Simulation summary

## In₂Ga₂Se₃Te (Cm)
optB86b-vdW results
electron effective mass: 0.09 electron masses

## CdZnSSe (P6₃mc), same cell size and shape as MgZnSSe
AK13 results
calculated smallest direct gap: 2.899 eV
measured: Cd0.5Zn0.5S0.5Se0.5 (wurtzite, P63mc): band gap 2.43 eV (film, 300 K, optical transmission)

## NbNiAg (P6₃/mmc)
HSE06 hybrid DFT results
calculated band gap: 0.00 eV

## Ba2CaS3 (P-3m1)
PBEsol on HSE06 bands+SOC results
electron mobility at 300 K (mean over directions): 44.54 cm²/(V s)
electron mobility at 300 K (in the basal plane): 45.06 cm²/(V s)
electron mobility at 300 K (along c): 43.49 cm²/(V s)

## tetragonal rutile SnO₂, -2.4% (100) biaxial strain
r2SCAN meta-GGA results
volume: 11.9 Å³ per atom
measured: unstrained SnO2 (P42/mnm): volume 11.97 Å³/atom (diffraction)

## chalcopyrite ZnGeAs2 (I-42d), -1% uniaxial strain along [100]
evGW0@r2SCAN results
calculated band gap: 1.20 eV
measured: unstrained ZnGeAs2 (chalcopyrite, I-42d): band gap 1.15 eV (300 K)

## RhNi2Sn (P4/mmm)
optB88-vdW results
magnetic moment: 0.13 μB per atom

## ZrNbGe (P4/nmm)
MACE-MPA-0 (machine-learned potential) results
volume: 18.8 Å³ per atom

## Na₂YBiTe₃Se (Pm), +1% (010) biaxial strain
HSE06 hybrid DFT results
calculated band gap: 2.14 eV

## MgZnCdSeTe2 (C2)
r2SCAN meta-GGA results
mean electronic relative permittivity: 6.391
long-wavelength refractive index (mean over directions): 2.528

## Sr₄As₂HBr (R3̄m)
HSE06 hybrid DFT results
calculated band gap: 2.17 eV

## CoNi₂Ga (P4/mmm)
MACE-MPA-0 (machine-learned potential) results
shear modulus (Hill average): 75.00 GPa
Young's modulus (Hill average): 195.9 GPa
elastic constant C11: 208.9 GPa
elastic constant C12: 144.8 GPa
elastic constant C13: 139.1 GPa
elastic constant C33: 255.5 GPa

## TaCoRh (C2/m), -1.5% (001) biaxial strain
DFT-LDA results
density of states within about 0.2 eV of the Fermi level: 0.731 states/eV per atom
energy relative to the unstrained cell: 9.489 meV/atom
mean in-plane stress, positive in tension: -7.775 GPa

## SrCa₂SSe₂ (Immm)
GW (G0W0@r2SCAN) results
calculated band gap: 3.81 eV

## HfSn₂O₆ (P3̄1m)
vdW-DF3-opt1 results
remark: without LO-TO splitting
highest zone-center phonon: 707 cm⁻¹

## BeSe (P4₂/mnm)
DFT (PBEsol) results
remark: without LO-TO splitting
highest zone-center phonon: 566 cm⁻¹
measured: BeSe (F-43m): highest zone-centre phonon 501 cm⁻¹ (film, Raman scattering)